First-principles data

Ti2SiC [P63/mmc] | r2SCAN | bulk elastic modulus 175 GPa
W$_{54}$F [P$\bar{4}$m2], non-spin-polarized | r2SCAN | theoretical energy gap 0.00 eV
TmZnAlGe2 [P3m1], (10-11) surface, slab: large | the study of adsorption in BEEF-vdW (on RPBE's structures) | standard deviation of the hydrogen adsorption energy over the BEEF-vdW ensemble 0.22 eV | BEEF-vdW ensemble standard deviation of the CO adsorption energy 0.14 eV | BEEF-vdW error estimate for the adsorption energy of H relative to that of CO 0.16 eV
MnFe$_{2}$Sn$_{3}$ [Cmmm], Va$_\text{Fe}^{0}$, Fe-rich chemical potentials | r2SCAN | E$_{f}$ 0.53 eV
BiPd2Te2 [P63/mmc] | r²SCAN+rVV10 | volume 23.8 Å3/atom
wurtzite ZnTe [P63mc] | HSE06 | theoretical energy gap 2.26 eV [experiment: ZnTe (P63mc): band gap = 2.3 eV (nanostructure, micro-photoluminescence of single nanowires at room temperature)]
NdPdPt2B [P4mm] | r2SCAN | equilibrium crystal shape (ECS) elongation 1 | flatness of the minimum-surface-energy crystal shape 1 | weighted surface energy of the Wulff shape 1.43 J/m^2 | 5 nm particle formation energy -0.679 eV per atom | particle sphericity from the Wulff construction 0.92
ZrNbTc$_{2}$ [Fm$\bar{3}$m] | r2SCAN | net magnetic moment μ 0.00 μB per atom